First-principles data

Crystal & Symmetry & measured & Method & Average volume per atom [A^3/atom] \\
\hline
yttrium mononitride (YN) & P6$_{3}$/mmc, #194 & YN (Fm-3m): volume = 14.65 Å³/atom (diffraction) & DFT (PBEsol) & 17 \\
Nb$_{2}$Ta$_{3}$Ru$_{3}$ & R-3m, #166 & - & BLYP & 18 \\